Computed values

GaAlO3 (space group R3c) by PBE -> theoretical least direct gap 3.75 eV [lab value: GaAlO3 (alloy, R-3c): band gap 6.45 eV (film, XPS energy-loss onset)]
Ba₂NbO₆Rh (space group P4/mmm) by HSE06 -> theoretical least direct gap 1.97 eV
AcBiO₆Ra₂ (space group P2₁) by HSE06 -> theoretical least direct gap 3.62 eV
perovskite BaZrS3 (space group Pnma) by HSE06 -> theoretical least direct gap 1.82 eV [lab value: band gap 1.73 eV (perovskite, direct, UV-Vis and photoluminescence)]
Be₄MgSe₄Te (space group I4̄) by HSEsol -> theoretical least direct gap 3.57 eV, theoretical band gap with spin-orbit coupling 3.05 eV, density 4.32 g/cm³, energy above competing phases 48 meV/atom
barium sulfate (space group Imma) by HSE06 -> theoretical least direct gap 7.25 eV, density 4.06 g/cm³, energy above competing phases 47 meV/atom [lab value: BaSO4 (barite, Pnma): density 4.5 g/cm³ (pure)]
Fe₂NaO₃ (space group C2) by r2SCAN+U -> theoretical least direct gap 0.76 eV
strontium hydride (space group Fm3̄m) by HSEsol -> theoretical least direct gap 3.80 eV, density 3.05 g/cm³, energy above competing phases 34 meV/atom [lab value: SrH2 (distorted PbCl2 type, Pnma): density 3.27 g/cm³]
Al₂SnTe₄ (space group P4/nbm) by HSE06 -> theoretical least direct gap 1.53 eV
CsBeF3 (space group Pnma) by HSE06 -> theoretical least direct gap 9.23 eV
Cl₂CsIn (space group R3̄m) by HSE06 -> theoretical least direct gap 3.96 eV
MgNi₄O₅ (space group R3̄m) by r2SCAN+U -> theoretical least direct gap 3.77 eV
B₂F₇Tl (space group Pa3̄) by r2SCAN0 -> theoretical least direct gap 8.80 eV, theoretical band gap with spin-orbit coupling 8.02 eV, density 3.98 g/cm³, energy above competing phases 20 meV/atom
Cs₂MgSnTe₄ (space group I4̄2m) by HSE06 -> theoretical least direct gap 2.20 eV
OsSSb (space group P2₁/c) by HSE06 -> theoretical least direct gap 2.01 eV [lab value: band gap 1.2 eV (powder, 300 K, handbook value)]
AlLi₃O₃ (space group P3̄1m) by HSE06 -> theoretical least direct gap 6.34 eV